[GGA-PBEsol] Sn2CGe (Pm), at 12 GPa: longest distance from Ge to its first shell of neighbours = 2.097 Å, change in volume = -12.66 %
[HSE06@PBE] orthorhombic ordered In0.5Ga0.5N (No. 31): calculated band gap = 1.64 eV; vs measured: In0.5Ga0.5N (alloy, wurtzite, P63mc): band gap 1.75 eV (film, 295 K, optical absorption)
[PET-OMat-S (machine-learned potential)] monoclinic TiSSe (No. 8): volume = 21.2 Å³/atom
[WC] hexagonal NbCo2 (No. 194): net moment = 0.12 μB/atom